Simulation summary

With GW (G0W0 from PBE), we obtain for PbSnI6 in R3, #146 (uniaxial strain ε = -2.4% along [11-20]) a calculated band gap Eg of 1.62 eV.

With r²SCAN, we obtain for PdAu7 in Fm-3m, #225 a calculated band gap Eg of 0.00 eV.

With PBE0@PBE, we obtain for an isolated sheet of Sb2SeTe2 (+1.5% uniaxial strain along the shortest lattice vector, other dimensions fixed) a calculated band gap Eg of 1.66 eV.

Calculations on antifluorite disodium selenide with r²SCAN yield a calculated band gap Eg of 2.69 eV.

Calculations on Sr2TiRuO6 in I4/m, #87 (under biaxial strain of -0.5% in the (001) plane) with GGA-PBE yield a calculated band gap Eg of 0.00 eV.

In the lab, SrTiO3 (perovskite) shows a band gap of 3.2 eV (n-type anode, band-gap light photon energy). With GLLB-SC, we obtain for SrTiO3 in P4/mbm (+0.8% biaxial strain in the (110) plane) a calculated band gap Eg of 3.88 eV.

With GW (G0W0 from PBEsol), we obtain for ScAlN2 in P4/mmm (+1.6% biaxial strain in the (100) plane) a calculated band gap Eg of 1.71 eV.

With LDA, we obtain for CoCu3 in Pmmm, #47 a calculated band gap Eg of 0.00 eV.

With RPBE, we obtain for ordered Ga0.5Al0.5N in R3m, #160 a calculated band gap Eg of 2.57 eV.

Calculations on HfPtSe4 in C2/m, #12 (under biaxial strain of -1% in the (100) plane) with r2SCAN+rVV10 (remark: doubtful: the gap is so narrow that the bands may be crossed or inverted) yield a calculated band gap Eg of 0.12 eV.

Calculations on Hg6SeS2Te3 in P31m with HSEsol yield a calculated band gap Eg of 0.00 eV.

With HSE06@PBE, we obtain for Bi4Te3SSe2 in Pm, #6 a calculated band gap Eg of 0.91 eV.

With revPBE+D3, we obtain for RbLuSe2 in R-3m, #166 (shear strain of +4.5% between the [11-20] and [1-100] directions) a calculated band gap Eg of 1.98 eV.

Experimentally, MgSiP2 (I-42d) has a band gap of 2.2 eV. With GGA-PBE, we obtain for chalcopyrite magnesium silicon diphosphide in I-42d, #122 a calculated band gap Eg of 1.37 eV.

With HSE06@PBE, we obtain for BeBr2 in Ibam (-3.6% uniaxial strain along [001], other dimensions held) a calculated band gap Eg of 6.47 eV.

In the lab, C (diamond, Fd-3m) shows a band gap of 5.47 eV (undoped). With MS2, we obtain for carbon in P4_32_12, #96 a calculated band gap Eg of 5.74 eV.

Measurements on Si0.5Ge0.5 (alloy, amorphous) find an optical gap of 1.45 eV (film, hydrogenated a-Si,Ge:H, about 50 at.% Ge, glow discharge, Tauc plot). With PBE0@PBE, we obtain for ordered Si0.5Ge0.5 in P6_3mc, #186 a calculated band gap Eg of 1.45 eV.

With WC, we obtain for lanthanum silver oxysulfide in P3m1, #156 (remark: doubtful: the gap is so narrow that the bands may be crossed or inverted) a calculated band gap Eg of 0.06 eV.

In the lab, unstrained GaP0.5As0.5 (alloy, F-43m) shows a band gap of 2.05 eV. Calculations on ordered GaP0.5As0.5 in P3m1, #156 (using the Al2PAs cell parameters) with HSE yield a calculated band gap Eg of 1.48 eV.

Calculations on InGa3Se2S2 in P3m1, #156 (-2.25% biaxial strain parallel to (0001), zero out-of-plane strain) with optB88-vdW yield a calculated band gap Eg of 1.05 eV.

Calculations on H2CdSnO4 in P2/m, #10 (using the H2CdGeO4 cell parameters) with PBE+U yield a calculated band gap Eg of 1.76 eV.

With GGA-PBE, we obtain for RuPdNiSi6 in P3m1, #156 a calculated band gap Eg of 0.00 eV.

Calculations on GaAl2P3 in P3m1, #156 (using the GaAl2As3 cell parameters) with GW (G0W0 from PBE) yield a calculated band gap Eg of 1.89 eV.

Calculations on Sr2HgOsO6 in Fm-3m, #225 with AM05 yield a calculated band gap Eg of 0.00 eV.

With PBEsol+D3(BJ), we obtain for Cd2AsPTe6 in P31m, #157 a calculated band gap Eg of 0.00 eV.

When unstrained AgInO2 (α, delafossite, R-3m) is measured, the band gap is 1.9 eV. With GW (G0W0 from PBE), we obtain for 2H-silver indium oxide (under biaxial strain of -3% in the (0001) plane) a calculated band gap Eg of 1.29 eV.

With revPBE+D3(BJ), we obtain for NaBe2BO3F2 in R32, #155 a calculated band gap Eg of 6.01 eV.

Calculations on Y2Sc2InN5 in R3m, #160 with PW91 yield a calculated band gap Eg of 0.58 eV.

Calculations on nitratine (nitrate of soda) in R-3c, #167 (pressure: 8 GPa) with r²SCAN yield a calculated band gap Eg of 3.68 eV.

Calculations on Mg2Cd2Zn3O7 in R3m with LAK yield a calculated band gap Eg of 0.52 eV.

In experiments on ZnS (P63mc), the band gap is 3.91 eV (2H, 2 K, gap at Gamma). With GW (G0W0 from PBEsol), we obtain for 2H-zinc monosulfide a calculated band gap Eg of 3.40 eV.

With HSEsol, we obtain for MgCd3Sn2O6 in P3m1, #156 (using the MgCd3Zn2O6 cell parameters) a calculated band gap Eg of 0.00 eV.